Formula	Space group	Functional	Remark	Characteristic Debye temperature Θ [K]	observed
tetraindium triselenide (In4Se3)	Pnnm	B3LYP	it relaxed far from the starting structure	142	Debye temperature = 198 K (from elastic constants, ultrasonic pulse-echo)
epsilon-iron monosilicide	P2_13	HSE06+D3	-	704	Debye temperature = 494 K (ε, powder, 300 to 850 K, from temperature dependence of Mössbauer absorption area, Mössbauer f-factor)
copper (Cu)	-	HSE06+D3	-	381	Debye temperature = 315 K (3-layer polytype, calorimetric, Debye curve fitted where Cm = half of 3R)
CsCl-type CsBr	Pm-3m	PBE0	-	127	Debye temperature = 145 K (single crystal, calorimetric, specific heat at 1.7-20 K)
EuIn2As2	P63/mmc	HSE06+D3	-	260	-
full-Heusler Ni2HfSn	Fm-3m	r²SCAN0	-	323	Debye temperature = 280 K (Heusler)
marcasite-type ruthenium diantimonide	Pnnm	HSEsol	-	395	Debye temperature = 359 K (single crystal, calorimetric, specific heat)
titanium silicon carbide (Ti3SiC2)	P6_3/mmc	HSE06	-	849	Debye temperature = 663 K (312 MAX phase, calorimetric)
zinc telluride (ZnTe)	-	B3LYP	-	225	Debye temperature = 225 K (cubic, single crystal)
orthopyroxene manganese metagermanate	-	r²SCANh	-	449	Debye temperature = 230 K (orthopyroxene (enstatite type), calorimetric, from heat capacity between 15.6 and 29 K)
rock-salt europium telluride	Fm-3m	HSE06	-	189	Debye temperature = 140 K (calorimetric, specific heat)
LaIn3	Pm-3m	PBE0	-	236	Debye temperature = 170 K (AuCu3 type, calorimetric, specific heat)
alpha-Zr	P63/mmc	PBE0	-	342	Debye temperature = 290 K (calorimetric, low-temperature limit)
chalcopyrite copper gallium diselenide	I-42d	HSE06+D3	-	284	Debye temperature = 275 K (chalcopyrite)
rutile chromium dioxide	P4_2/mnm	HSEsol	-	841	-
rutile nickel fluoride	P4_2/mnm	PBE0	-	466	Debye temperature = 459 K (single crystal, from elastic constants)
bismite (bismuth oxide)	-	r²SCAN0	-	230	Debye temperature = 316 K (α)
Mn3Sn	P6_3/mmc	r²SCANh	-	314	-
zinc-blende AlP	F-43m	HSE06	-	565	Debye temperature = 687 K (300 K)
chiral clathrate Ba6Ge25	-	HSE06	perhaps far from converged in the k-mesh	247	Debye temperature = 250 K (type-IX clathrate, calorimetric, heat capacity)
lead fluoride (PbF2)	Fm-3m	HSE06	-	231	Debye temperature = 218 K (β)
LiH	Fm-3m	HSEsol	-	1213	Debye temperature = 1190 K (calorimetric, 7LiH, low-temperature value)
barium-I	-	HSE06+D3	-	108	Debye temperature = 110 K (approximate value)
chalcopyrite copper indium diselenide	-	r²SCANh	-	237	Debye temperature = 221.9 K (chalcopyrite)